Computed values

tetragonal AlBP2 in P-4m2, #115, 15 GPa
functional: GGA-PBEsol
remark: without LO-TO splitting
highest zone-center phonon frequency: 736 cm⁻¹

cubic ZrW3N4 in Pm-3m, #221
functional: GGA-PBEsol
remark: without LO-TO splitting
highest zone-center phonon frequency: 531 cm⁻¹

TiHfSiGe in Cmm2
functional: PET-OMAD-S (machine-learned potential)
remark: without LO-TO splitting
highest zone-center phonon frequency: 358 cm⁻¹

CuAu-ordered In0.5Ga0.5P in P-4m2, #115
functional: GGA-PBEsol
remark: without LO-TO splitting
highest zone-center phonon frequency: 337 cm⁻¹
expt.: In0.5Ga0.5P (alloy, F-43m): highest zone-centre phonon = 372 cm⁻¹ (infrared transmission)

trigonal CaGaSnH in P3m1, #156
functional: GGA-PBEsol
remark: without LO-TO splitting
highest zone-center phonon frequency: 1255 cm⁻¹

rhombohedral BaTiO3, 5 GPa
functional: GGA-PBEsol
remark: without LO-TO splitting
highest zone-center phonon frequency: 506 cm⁻¹
expt.: BaTiO3 (R3m) at ambient pressure: highest zone-centre phonon = 522 cm⁻¹ (single crystal, Raman scattering)

cubic YNiSb in F-43m, #216
functional: PET-OMAD-S (machine-learned potential)
remark: without LO-TO splitting
highest zone-center phonon frequency: 201 cm⁻¹

wurtzite CdSe in P63mc, at 0.5 GPa
functional: GGA-PBEsol
remark: without LO-TO splitting
highest zone-center phonon frequency: 188 cm⁻¹

cubic WSi in Pm-3m, #221
functional: GGA-PBEsol
remark: without LO-TO splitting
highest zone-center phonon frequency: 283 cm⁻¹

half-Heusler LiZnN, 15 GPa
functional: DFT-LDA
remark: without LO-TO splitting
highest zone-center phonon frequency: 569 cm⁻¹

Mg2SiSe4 in Fd-3m
functional: GGA-PBEsol
remark: without LO-TO splitting
highest zone-center phonon frequency: 387 cm⁻¹

RbYS2 in R-3m
functional: DFT-LDA
remark: without LO-TO splitting
highest zone-center phonon frequency: 276 cm⁻¹

rhombohedral ordered Sc0.5In0.5N in R3m, #160, 2.5 GPa
functional: GGA-PBEsol
remark: without LO-TO splitting
highest zone-center phonon frequency: 600 cm⁻¹

defect chalcopyrite HgGa2S4
functional: GGA-PBEsol
remark: without LO-TO splitting
highest zone-center phonon frequency: 359 cm⁻¹

tetragonal TiNbCP in P4/mmm, #123
functional: MACE-MPA-0 (machine-learned potential)
remark: without LO-TO splitting
highest zone-center phonon frequency: 391 cm⁻¹

half-Heusler MgCuBi
functional: DFT-LDA
remark: without LO-TO splitting
highest zone-center phonon frequency: 200 cm⁻¹

vacancy-ordered double perovskite Cs2SnCl6, -0.5% (001) biaxial strain
functional: GGA-PBEsol
remark: without LO-TO splitting
highest zone-center phonon frequency: 293 cm⁻¹
expt.: unstrained Cs2SnCl6 (vacancy-ordered double perovskite, Fm-3m): highest zone-centre phonon = 308 cm⁻¹ (powder, Raman spectroscopy)

cubic LiAlSi in F-43m, #216, -2% (110) biaxial strain
functional: GGA-PBEsol
remark: without LO-TO splitting
highest zone-center phonon frequency: 401 cm⁻¹

cubic Tl2SiF6 in Fm-3m, #225
functional: GGA-PBEsol
remark: without LO-TO splitting
highest zone-center phonon frequency: 704 cm⁻¹
expt.: highest zone-centre phonon = 690 cm⁻¹ (powder, ATR infrared spectroscopy)

Si-I, 6 GPa
functional: GGA-PBE
remark: without LO-TO splitting
highest zone-center phonon frequency: 533 cm⁻¹
expt.: Si (diamond, Fd-3m) at ambient pressure: highest zone-centre phonon = 521 cm⁻¹ (Raman scattering)

hexagonal TaN in P63/mmc, #194
functional: r²SCAN
remark: without LO-TO splitting
highest zone-center phonon frequency: 683 cm⁻¹

cubic PtRuAgAl in F-43m, #216
functional: GGA-PBEsol
remark: without LO-TO splitting
highest zone-center phonon frequency: 255 cm⁻¹

hexagonal Li3P in P63/mmc
functional: PBEsol+D3
remark: without LO-TO splitting
highest zone-center phonon frequency: 509 cm⁻¹

hexagonal La2O3 in P-3m1, #164, +2.4% (0001) biaxial strain
functional: GGA-PBEsol
remark: without LO-TO splitting
highest zone-center phonon frequency: 433 cm⁻¹
expt.: unstrained La2O3 (P-3m1): highest zone-centre phonon = 408 cm⁻¹ (single crystal, Raman spectroscopy)